Simulation summary

1. tetragonal ZnCdMg2Se4 (I-42m): r²SCAN calculated Eg 2.24 eV
2. orthorhombic AgSbSe3 (Pnma): r2SCAN+rVV10 volume 25.6 A^3/atom
3. BaNd2Cr2O7 (I4/mmm): r²SCAN ΔEf -3.11 eV/atom
4. orthorhombic Pd2Se3 (Pmmn): r2SCAN+rVV10 ρ 6.31 g/cm^3, formation energy ΔEcp relative to the most competing phases 35 meV per atom, atomization energy per atom 3.71 eV/atom
5. orthorhombic TcVZr (Imma): r²SCAN ΔEf -0.36 eV/atom
6. orthorhombic calcium metaniobate (CaNb2O6) (Pbcn), (110) surface: r²SCAN surface energy per unit area 1.01 J m⁻²
7. As16S17 (P1): r2SCAN+rVV10 modulus of rigidity (G) 6 GPa, Young's modulus of elasticity 15 GPa
8. monoclinic ordered GeTe0.75Se0.25 (P2/c): HSE06 calculated Eg 0.59 eV
9. orthorhombic In3Ti13 (Amm2): r²SCAN ΔEf -0.10 eV/atom
10. GdN (Fm-3m): r2SCAN+rVV10 largest site-resolved magnetic moment 6.92 Bohr magnetons, magnetisation μ0M 2.68 T, absolute DOS spin polarization at EF 100 %, lowest energy among non-FM spin configurations, referenced to FM 11 meV per magnetic atom; vs observed: saturation moment per atom = 3.3 μB (0 K); GdN (Fm-3m): ordered moment = 7 μB (film, 79.4 nm, for Gd, SQUID saturation magnetisation)
11. PrIO5 (C2/c), (111) surface: r²SCAN surface energy per unit area 0.92 J m⁻²
12. monoclinic BaZnSe2O6 (P2_1/c): r2SCAN+rVV10 volume 15.9 A^3/atom